[GGA-PBEsol] Li4PH [C2/c]: lattice constant a = 7.439 Å, lattice constant b = 12.09 Å, lattice constant c = 5.260 Å
[GGA-PBE] CuAlSnO4 [Imma], neutral Sn-on-Cu antisite, 28-atom cell: net spin moment of the cell = 0.000 μB, largest spin moment on one atom = 0.000 μB
[r2SCAN+rVV10] MgSc2Ga2 [P4/mbm], (100) surface, 7.2 Å film: density of states within about 0.2 eV of the Fermi level = 0.877 states/eV per atom
[GGA-PBEsol] RhPb2(101) [I4/mcm], t_film = 4.4 Å: surface energy = 0.78 J/m2
[GGA-PBE] MnP-type nickel monosilicide [Pnma]: density = 5.896 g/cm³, mean distance to the nearest neighbour = 2.286 Å, shortest distance between two atoms = 2.286 Å; vs experiment: density = 5.92 g/cm³ (orthorhombic, theoretical density)
[PET-OMat-S (machine-learned potential)] rock-salt scandium monoantimonide: energy of formation = -0.93 eV/atom; vs experiment: formation enthalpy = -1.161 eV/atom (298 K, direct synthesis calorimetry)
[HSE06@PBE] Bi2SSeTe [R3m], two-dimensional crystal, 1-layer slab (remark: doubtful): ionization energy = 6.30 eV
[HSE] Cd4SeS2Te [Pmm2] (remark: doubtful: it includes the strain energy of another functional's geometry): energy of mixing from Cd4Se3Te and Cd4S3Te in the Pmm2 structure = 5.431 meV/atom
[PBE+rVV10L] ordered GeS0.5Se0.25Te0.25, Ge(Te)⁰ in a sheet, 32-atom supercell, elemental reference states (remark: doubtful: it includes the strain energy of another functional's geometry): defect formation energy = 1.63 eV
[GGA-PBEsol] CsRb3Br2I2 [I4mm]: mean electronic relative permittivity = 3.240, long-wavelength refractive index (mean over directions) = 1.800, birefringence (extraordinary less ordinary index) = -0.009
[GGA-PBEsol] Sc5Al2N7 [C2/m], V(N)⁰ (site 2 of 4), 42-atom supercell, elemental reference states: defect formation energy = 3.30 eV
[r2SCAN+rVV10] Sb2SSeTe [R3m], sheet, 3 layers (remark: doubtful): ionization energy = 4.90 eV
[GGA-PBEsol] HfSnS4 [P-3m1], S(Hf)⁰, 24-atom simulation cell: calculated widest gap near the Fermi level = 1.051 eV, calculated gap between filled and empty levels = 1.051 eV
[GGA-PBEsol] diamond (carbon), (111) facet, 16.4 Å film with H-terminated surfaces: ionization energy = 3.48 eV
[rev-vdW-DF2] CdMnCl4 [C2/m], two-dimensional crystal, 2 monolayers: mean distance to the nearest neighbour = 2.559 Å, height between the outermost atoms = 8.741 Å, mean spacing of the layers = 5.857 Å
[GGA-PBE] columbium, thin (110)-oriented layer, approx. thickness 9 Å, W instead of the outermost Nb: work function = 4.67 eV
[SevenNet-l3i5 (machine-learned potential)] fluorite-type CoSi2 [Fm-3m], (111) surface, 6.1 Å film: surface energy = 1.51 J/m2
[GGA-PBE] ordered Pd6ZrGe0.5Si1.5 [P-6]: energy of formation = -0.62 eV/atom
[LDA] ScCu2N2I(11-20) [P-6m2], t_film = 9.7 Å: work function = 4.76 eV
[GGA-PBE] Sc4AlN5 [I4/mmm]: lattice constant a = 3.159 Å, lattice constant c = 22.11 Å, density = 4.169 g/cm³, mean distance to the nearest neighbour = 2.150 Å, shortest distance between two atoms = 2.075 Å
[r2SCAN+SOC] ThPt2Si2 [P4/nmm], (100) surface, 4.3 Å film: density of states within about 0.2 eV of the Fermi level = 0.713 states/eV per atom
[r²SCAN] LaGd3Pt4Bi4 [P-43m]: highest zone-centre vibration of the computed cell = 152.7 cm⁻¹, largest spin moment on one atom = 7.045 μB, energy of mixing from GdPtBi and LaPtBi in the F-43m structure = 6.031 meV/atom
[GGA-PBEsol] Ge2Si5 [Cm], Ge(Si)⁰ (site 2 of 10), 42-atom simulation cell: calculated widest gap near the Fermi level = 0.446 eV, calculated gap between filled and empty levels = 0.446 eV
[MACE-MPA-0 (machine-learned potential)] BaAg2TiSe4(010) [I222], t_film = 3.7 Å: surface energy = 0.21 J/m2
[HSE06@PBE] AsTaO4 [Pc]: calculated band gap = 4.14 eV
[LDA] PbBi2SnO6 [R3] (remark: doubtful): lattice constant c = 14.66 Å
[r²SCAN] ZrGe2Si3O12 [P1]: mean electronic relative permittivity = 2.707, long-wavelength refractive index (mean over directions) = 1.645
[LDA] ZrO2 [Pca21], (100) surface, 5.3 Å film: ionization energy = 7.66 eV
[r²SCAN] rock-salt NaCl [Fm-3m], (110) surface, 6.0 Å film: ionization energy = 6.40 eV; vs experiment: NaCl (Fm-3m): ionisation energy = 8.54 eV (photoelectric threshold)
[r²SCAN] NaO [P-62m], neutral Na vacancy (site 2 of 2), 36-atom cell, Na-rich (remark: doubtful: it includes the strain energy of another functional's geometry): defect formation energy = 2.89 eV
[optB86b-vdW] ZrGeSb(101) [P4/nmm], t_film = 13.8 Å: work function = 4.66 eV
[MACE-MPA-0 (machine-learned potential)] BaSrScNbO6 [P4/nmm]: energy of formation = -3.17 eV/atom